First-principles data

With r²SCAN, we obtain for Hf3NbO [Pm-3m, No. 221] a formation energy of -1.11 eV/atom.

With r²SCAN, we obtain for PtIn(10-10) surface [P63/mmc, No. 194] a surface energy of 0.97 J/m2.

With HSE06, we obtain for RbUO3Br [P21/m, No. 11] a computed least direct gap of 3.52 eV and a computed band gap with spin-orbit coupling of 3.02 eV.

Calculations on Hg4CdTeSe4 [R3m, No. 160] with r2SCAN+rVV10 yield a net magnetic moment of 0.00 μB/atom.

With RPBE, we obtain for Pd4ZnSi(114) surface [Pnma, No. 62] a surface energy of 1.03 J/m2.

Calculations on InV2O5 [Cmcm, No. 63] with the study of a magnetic slab (r2SCAN) yield a rise of the most magnetic element's moment at the face of 0.04 μB.

Calculations on MgTeO4 [P21/c, No. 14] with r²SCAN yield a shear modulus of 97 GPa and a Young's modulus of 238 GPa.

With RPA, on RPBE's structures, we obtain for the (0001) surface of ZrTa2C2 [R-3m] (sites: 2) an adsorption energy of CO in the RPA of -2.17 eV.

With the study of a defect (r2SCAN, against HSE06's band edges), we obtain for I_N in molybdenum dinitride [P-6m2, No. 187] a defect's formation energy in mid-gap, under the growth that favours it of 12.69 eV.

Calculations on AgIn [Pnma, No. 62] with r²SCAN yield a density of 8.88 g/cm³, an energy above competing phases of 33 meV/atom, a cohesive energy of 2.66 eV/atom and a states at Fermi level of 0.31 per eV per atom.

With r2SCAN+U, we obtain for PbBiNi2O6 [R3] a density of 8.68 g/cm³, an energy above competing phases of 36 meV/atom and a states at Fermi level of 0.20 per eV per atom.

With r2SCAN, against HSE06's band edges, we obtain for Tl_Pb in Pb3TiO5 [P21, No. 4] a defect's deepest level, from the nearer band edge of 1.02 eV, a defect's acceptor level, above the valence-band top of 1.02 eV, a defect's classical barrier to capture of 0.73 eV and a peak energy of the acceptor's emission of 1.63 eV.

Calculations on InRuO4 [P21/c, No. 14] with r²SCAN yield a density of 6.61 g/cm³, an energy above competing phases of 5 meV/atom and a cohesive energy of 4.71 eV/atom.

Calculations on the (101) surface of Mn11Pd21 [P4/mmm] with r²SCAN yield a surface energy of 1.73 J/m2.

With the study of doping limits (r2SCAN, against HSE06's band edges), we obtain for Ba2MgO3 [C2/c, No. 15] a n-type doping limit below the conduction-band bottom of 0.36 eV and a p-type doping limit above the valence-band top of 0.43 eV.

With HSE06, we obtain for Be2SnGeAs4 [I-4, No. 82] a computed least direct gap of 1.61 eV and a computed band gap with spin-orbit coupling of 1.18 eV.

Calculations on YMn2Ge2 [I4/mmm, No. 139] with r²SCAN yield a density of 6.30 g/cm³ and a cohesive energy of 4.26 eV/atom. When it is measured, the density is 6.63 g/cm³ (ThCr2Si2 type, powder, 293 K, from lattice constants, neutron diffraction).

With r²SCAN, we obtain for MgPt3O6 [Cmmm, No. 65] a volume of 11.2 Å³/atom.

Calculations on cubic indium germanate(110) surface with r²SCAN yield a surface energy of 1.31 J/m2.

Calculations on MgGa2SnN4 [I-42m, No. 121] with r2SCAN+rVV10 yield a bulk modulus of 166 GPa.

Calculations on calcium cyanate [R3c, No. 161] with r2SCAN+rVV10 yield a volume of 10.8 Å³/atom.

Calculations on BaLaGaO4 [P212121] with HSE06 yield a computed band gap of 5.64 eV.

Calculations on LiCaN [Pnma, No. 62] with r²SCAN yield a formation energy of -0.78 eV/atom. Experiment gives it a formation enthalpy of -217 kJ/mol (powder, high-temperature oxide melt drop solution calorimetry).

Calculations on Mg_i in rutile titania [P42/mnm, No. 136] with r²SCAN (remark: may include the filling of a band) yield a binding energy of one added Mg atom of 1.20 eV and a voltage for one added Mg atom of 0.60 V.